DFT results

formula & symmetry & system & theory & result & lab value \\
\hline
GeNb2Te4 & P21/c & - & r²SCAN+rVV10 & magnetic moment per atom 0.00 μB/atom & - \\
Li2WO4 & Cmcm & - & GGA-PBE & formation energy -2.21 eV atom⁻¹ & Li2WO4 (hexagonal, R-3): formation enthalpy = -1603.7 kJ/mol (298 K) \\
NaCaBi & P63/mmc & - & r²SCAN+rVV10 & formation energy -0.83 eV atom⁻¹ & - \\
BaPtSi3 & I4mm & - & r²SCAN & atomic volume 19.7 Å³ per atom & - \\
K3LiNiCl6 & R-3m & - & r²SCAN+U+rVV10 & magnetic moment per atom 0.00 μB/atom & - \\
Rh3Tl2Pb & P6/mmm & - & r²SCAN & atomic volume 20.8 Å³ per atom & - \\
TlGaTe2 & I4/mcm & - & r²SCAN & atomic volume 31.8 Å³ per atom & volume = 30.48 Å³/atom (diffraction) \\
PdPtI4 & R32 & - & HSE06+D3 & calculated minimum direct band gap 0.57 eV; bandgap calculated with spin–orbit coupling (SOC) 0.57 eV; density 6.51 g cm⁻³; energy above the lowest-energy combination of other phases 120 meV atom⁻¹ & - \\
K2OsNbO6 & P63mc & - & r²SCAN & density 5.45 g cm⁻³; energy above the lowest-energy combination of other phases 72 meV atom⁻¹; E_coh per atom 5.39 eV atom⁻¹ & - \\
GeP2 & Pbam & - & r²SCAN & density 3.29 g cm⁻³; E_coh per atom 3.57 eV atom⁻¹ & - \\
Ca5Mg4In & P4/mmm & - & r²SCAN & formation energy -0.19 eV atom⁻¹ & - \\
KTiF3 & I4/mcm & - & r²SCAN+rVV10 & density 3.33 g cm⁻³; energy above the lowest-energy combination of other phases 108 meV atom⁻¹; E_coh per atom 4.85 eV atom⁻¹ & - \\
Hf4Mo3Al5 & P-6m2 & - & r²SCAN & formation energy -0.41 eV atom⁻¹ & - \\
NaMgF3 & R3c & - & PBE0 & atomic volume 11.6 Å³ per atom & NaMgF3 (Pnma): volume = 11.27 Å³/atom (275 K, diffraction) \\
Li4PdZnGe2 & P-4m2 & - & r²SCAN & bulk modulus B_0 66 GPa & - \\
Li6BeSiN4 & I-4 & - & r²SCAN & formation energy -0.86 eV atom⁻¹ & - \\
K2HfF6 & P-3m1 & - & HSE & formation energy -3.56 eV atom⁻¹ & - \\
Na3Mn2SbO6 & C2/m & - & r²SCAN+U & atomic volume 11.7 Å³ per atom & volume = 11.72 Å³/atom (298 K, diffraction) \\
CsFe2O4 & I-4 & - & r²SCAN & density 3.84 g cm⁻³; energy above the lowest-energy combination of other phases 70 meV atom⁻¹; E_coh per atom 4.64 eV atom⁻¹; total DOS at the Fermi energy 0.05 per eV per atom & - \\
Li2TcI6 & R-3 & - & a test of r²SCAN+rVV10's magnetic order (no splitting calculated) & HSE06-calculated average altermagnetic (AM) splitting of opposite-spin bands 0.000 eV & - \\
FeRuSb & F-43m & - & r²SCAN+rVV10 & atomic volume 17.9 Å³ per atom & - \\
LiLaAg2Sb2 & P-3m1 & - & GGA-PBE & density 7.04 g cm⁻³; energy above the lowest-energy combination of other phases -6 meV atom⁻¹; E_coh per atom 3.35 eV atom⁻¹; total DOS at the Fermi energy 0.03 per eV per atom & - \\
C8H6O4S2 & P-1 & - & r²SCAN+D4 & density 1.77 g cm⁻³; energy above the lowest-energy combination of other phases 170 meV atom⁻¹ & - \\
NaTaWS4 & P2/m & NM calculation & r²SCAN & density 6.66 g cm⁻³; E_coh per atom 5.25 eV atom⁻¹ & - \\
InAlSnCl6 & Pc & - & r²SCAN & magnetic moment per atom 0.00 μB/atom & - \\
CaScGeSi & Pmmn & - & GGA-PBE & calculated band gap 0.00 eV & - \\
SiHF3 & P21/c & - & r²SCAN+D4 & magnetic moment per atom 0.00 μB/atom & - \\
BiMn6O8 & Fm-3m & - & r²SCAN & density 6.13 g cm⁻³; energy above the lowest-energy combination of other phases 356 meV atom⁻¹; E_coh per atom 4.55 eV atom⁻¹; total DOS at the Fermi energy 0.19 per eV per atom & - \\
PbSnS2 & Pmn21 & - & HSE & calculated band gap 0.24 eV & PbSnS2 (Pnma): optical gap = 1.05 eV \\
NaAlTiO4 & Pm & NM calculation & r²SCAN & atomic volume 9.9 Å³ per atom & - \\
Cr2CoIr2B4 & Cmmm & - & r²SCAN & magnetic moment per atom 0.00 μB/atom & - \\
CsSb2O3Br & R3m & - & r²SCAN+rVV10 & magnetic moment per atom 0.00 μB/atom & - \\